C6H28N6S6Ge2 in P-1, #2 was studied in r²SCAN, where its shear modulus (VRH average) equals 6.75 GPa, its isotropic Young's modulus in the Voigt–Reuss–Hill (VRH) scheme equals 17.83 GPa, its isotropic Poisson ratio (VRH) equals 0.321, its longitudinal acoustic velocity (polycrystalline average) equals 3.886 km s⁻¹ and its vt (polycrystal) equals 1.995 km s⁻¹.
Within PET-OMat-S (machine-learned potential), BaHg2 in Imma, #74 is found to have a shear modulus (VRH average) of 5.48 GPa, an isotropic Young's modulus in the Voigt–Reuss–Hill (VRH) scheme of 15.02 GPa, an isotropic Poisson ratio (VRH) of 0.370, a longitudinal acoustic velocity (polycrystalline average) of 1.726 km s⁻¹, a vt (polycrystal) of 0.783 km s⁻¹ and a θD from the mean sound velocity of 81.64 K.
Within PET-OMat-S (machine-learned potential), MgScSn6 in P4/mmm, #123 is found to have a shear modulus (VRH average) of 15.04 GPa, an isotropic Young's modulus in the Voigt–Reuss–Hill (VRH) scheme of 41.38 GPa, a C11 of 77.38 GPa, a C12 of 41.10 GPa, a C13 of 50.11 GPa and a C33 of 63.35 GPa.
FePt4PdAs in P4/mmm, #123 was studied in SevenNet-0 (machine-learned potential), where its shear modulus (VRH average) equals 55.72 GPa, its isotropic Young's modulus in the Voigt–Reuss–Hill (VRH) scheme equals 151.7 GPa, its C11 equals 256.9 GPa, its C12 equals 167.0 GPa, its C13 equals 148.1 GPa and its C33 equals 212.2 GPa.
Ta2Nb3Hg in Cmmm, #65 was studied in MACE-MPA-0 (machine-learned potential), where its shear modulus (VRH average) equals 44.40 GPa, its isotropic Young's modulus in the Voigt–Reuss–Hill (VRH) scheme equals 123.0 GPa, its isotropic Poisson ratio (VRH) equals 0.385, its longitudinal acoustic velocity (polycrystalline average) equals 4.349 km s⁻¹, its vt (polycrystal) equals 1.881 km s⁻¹ and its θD from the mean sound velocity equals 239.0 K.
Within MACE-MPA-0 (machine-learned potential), MoFe3B4 in Cm, #8 is found to have a shear modulus (VRH average) of 124.2 GPa, an isotropic Young's modulus in the Voigt–Reuss–Hill (VRH) scheme of 316.8 GPa, a highest phonon frequency at q = 0 for the cell used in the calculation of 807.7 cm⁻¹, a relative energy E_rel (reference: Pm ordering) of 15.60 meV per atom, an isotropic Poisson ratio (VRH) of 0.276 and a longitudinal acoustic velocity (polycrystalline average) of 7.352 km s⁻¹.
Within GAM, LaOH in R-3m, #166 is found to have a shear modulus (VRH average) of 41.48 GPa, an isotropic Young's modulus in the Voigt–Reuss–Hill (VRH) scheme of 106.0 GPa, a C11 of 149.5 GPa, a C12 of 59.37 GPa and a C13 of 45.52 GPa.
PbO in Fm-3m, #225 (using the BaO cell parameters) was studied in optPBE-vdW, where its shear modulus (VRH average) equals 23.01 GPa, its isotropic Young's modulus in the Voigt–Reuss–Hill (VRH) scheme equals 57.30 GPa, its C11 equals 54.98 GPa, its C12 equals 28.74 GPa, its C44 equals 33.51 GPa and its isotropic Poisson ratio (VRH) equals 0.245.
PtPd3Co4 in I4/mmm was studied in PET-OMat-S (machine-learned potential), where its shear modulus (VRH average) equals 82.59 GPa, its isotropic Young's modulus in the Voigt–Reuss–Hill (VRH) scheme equals 210.2 GPa, its C11 equals 228.7 GPa, its C12 equals 134.9 GPa, its C13 equals 111.7 GPa and its C33 equals 215.8 GPa.
Within PET-OMat-S+D3(BJ) (machine-learned potential), Cd5BeSe4Te2 in P3m1 is found to have a shear modulus (VRH average) of 10.62 GPa, an isotropic Young's modulus in the Voigt–Reuss–Hill (VRH) scheme of 29.65 GPa, a C11 of 55.34 GPa, a C12 of 41.71 GPa, a C13 of 36.48 GPa and a C33 of 92.72 GPa.
Within GGA-PBEsol, Ga2Al4As5P in P3m1 is found to have a shear modulus (VRH average) of 40.48 GPa, an isotropic Young's modulus in the Voigt–Reuss–Hill (VRH) scheme of 102.6 GPa, a C11 of 133.5 GPa, a C12 of 50.16 GPa and a C13 of 35.40 GPa.
Within PET-MAD-S 1.6 (machine-learned potential), CaB2S4 in I4/m, #87 is found to have a shear modulus (VRH average) of 19.78 GPa, an isotropic Young's modulus in the Voigt–Reuss–Hill (VRH) scheme of 50.28 GPa, a C11 of 64.77 GPa, a C12 of 18.85 GPa, a C13 of 4.36 GPa and a C33 of 162.7 GPa.
Within PET-OMAD-S (machine-learned potential), BaZnHgGa2 in Imm2 is found to have a shear modulus (VRH average) of 23.40 GPa, an isotropic Young's modulus in the Voigt–Reuss–Hill (VRH) scheme of 60.53 GPa, an isotropic Poisson ratio (VRH) of 0.294, a longitudinal acoustic velocity (polycrystalline average) of 3.183 km s⁻¹, a vt (polycrystal) of 1.720 km s⁻¹ and a θD from the mean sound velocity of 201.6 K.
WPS5 in C2/c was studied in PET-MAD-S 1.6 (machine-learned potential), where its shear modulus (VRH average) equals 28.11 GPa, its isotropic Young's modulus in the Voigt–Reuss–Hill (VRH) scheme equals 70.90 GPa, its isotropic Poisson ratio (VRH) equals 0.261, its longitudinal acoustic velocity (polycrystalline average) equals 4.582 km s⁻¹, its vt (polycrystal) equals 2.606 km s⁻¹ and its θD from the mean sound velocity equals 310.2 K.
Pb3H4Br2 in P-3m1 was studied in LDA, where its shear modulus (VRH average) equals 13.26 GPa, its isotropic Young's modulus in the Voigt–Reuss–Hill (VRH) scheme equals 34.91 GPa, its C11 equals 50.53 GPa, its C12 equals 21.45 GPa, its C13 equals 22.11 GPa and its C33 equals 52.26 GPa.
Within PET-OMat-S (machine-learned potential), LuNiPb in P63mc, #186 is found to have a shear modulus (VRH average) of 34.01 GPa, an isotropic Young's modulus in the Voigt–Reuss–Hill (VRH) scheme of 89.27 GPa, a C11 of 136.5 GPa, a C12 of 85.78 GPa, a C13 of 54.34 GPa and a C33 of 87.89 GPa.
ordered BaZn0.5Hg0.5O2 in P2/m, #10 was studied in GGA-PBEsol, where its shear modulus (VRH average) equals 12.22 GPa, its isotropic Young's modulus in the Voigt–Reuss–Hill (VRH) scheme equals 34.07 GPa, its isotropic Poisson ratio (VRH) equals 0.394, its longitudinal acoustic velocity (polycrystalline average) equals 3.544 km s⁻¹ and its vt (polycrystal) equals 1.483 km s⁻¹.
TiLiAu in I4mm was studied in SevenNet-0 (machine-learned potential) (remark: not the ground state), where its shear modulus (VRH average) equals 11.94 GPa, its isotropic Young's modulus in the Voigt–Reuss–Hill (VRH) scheme equals 34.07 GPa, its C11 equals 102.2 GPa, its C12 equals 101.5 GPa, its C13 equals 68.16 GPa and its C33 equals 72.25 GPa.
Within PET-MAD-S 1.6 (machine-learned potential), Sr3N2 in R-3c, #167 is found to have a shear modulus (VRH average) of 25.26 GPa, an isotropic Young's modulus in the Voigt–Reuss–Hill (VRH) scheme of 65.71 GPa, a C11 of 93.84 GPa, a C12 of 48.14 GPa, a C13 of 31.16 GPa and a C33 of 88.38 GPa.
Within MACE-MPA-0+D3(BJ) (machine-learned potential), Ge4RuP4 in P1 is found to have a shear modulus (VRH average) of 49.47 GPa, an isotropic Young's modulus in the Voigt–Reuss–Hill (VRH) scheme of 129.7 GPa, an isotropic Poisson ratio (VRH) of 0.311, a longitudinal acoustic velocity (polycrystalline average) of 5.835 km s⁻¹, a vt (polycrystal) of 3.056 km s⁻¹ and a θD from the mean sound velocity of 388.6 K.
Within MACE-MPA-0 (machine-learned potential), ZrCo5 in P6/mmm, #191 is found to have a shear modulus (VRH average) of 76.36 GPa, an isotropic Young's modulus in the Voigt–Reuss–Hill (VRH) scheme of 201.4 GPa, an energy relative to the F-43m phase of 4.15 meV per atom, an isotropic Poisson ratio (VRH) of 0.319, a longitudinal acoustic velocity (polycrystalline average) of 5.912 km s⁻¹ and a vt (polycrystal) of 3.048 km s⁻¹.
Co2NiIrAl4 in Pmm2, #25 was studied in MACE-MPA-0 (machine-learned potential), where its shear modulus (VRH average) equals 94.95 GPa, its isotropic Young's modulus in the Voigt–Reuss–Hill (VRH) scheme equals 245.7 GPa, its isotropic Poisson ratio (VRH) equals 0.294, its longitudinal acoustic velocity (polycrystalline average) equals 6.367 km s⁻¹, its vt (polycrystal) equals 3.439 km s⁻¹ and its θD from the mean sound velocity equals 494.7 K.
Within PET-OMat-S (machine-learned potential), Mg2Cu5O7 in Imm2, #44 (remark: doubtful: it relaxed to a cell whose proportions differ from the given one's by over 8%) is found to have a shear modulus (VRH average) of 18.57 GPa, an isotropic Young's modulus in the Voigt–Reuss–Hill (VRH) scheme of 53.12 GPa, an isotropic Poisson ratio (VRH) of 0.431, a longitudinal acoustic velocity (polycrystalline average) of 5.628 km s⁻¹, a vt (polycrystal) of 1.964 km s⁻¹ and a θD from the mean sound velocity of 292.1 K.
Within optPBE-vdW, NaCl-type BaO is found to have a shear modulus (VRH average) of 36.71 GPa, an isotropic Young's modulus in the Voigt–Reuss–Hill (VRH) scheme of 93.97 GPa, a C11 of 124.3 GPa, a C12 of 44.59 GPa and a C44 of 34.75 GPa. Experiment gives it a shear modulus of 36 GPa (cubic, single crystal, 298 K, Hill average from single-crystal moduli), a C11 of 126.1 GPa (experimental value quoted from Madelung's handbook), a C12 of 48.1 GPa (single crystal, 293 K, ultrasonic) and a C44 of 35.5 GPa (single crystal, 293 K, ultrasonic).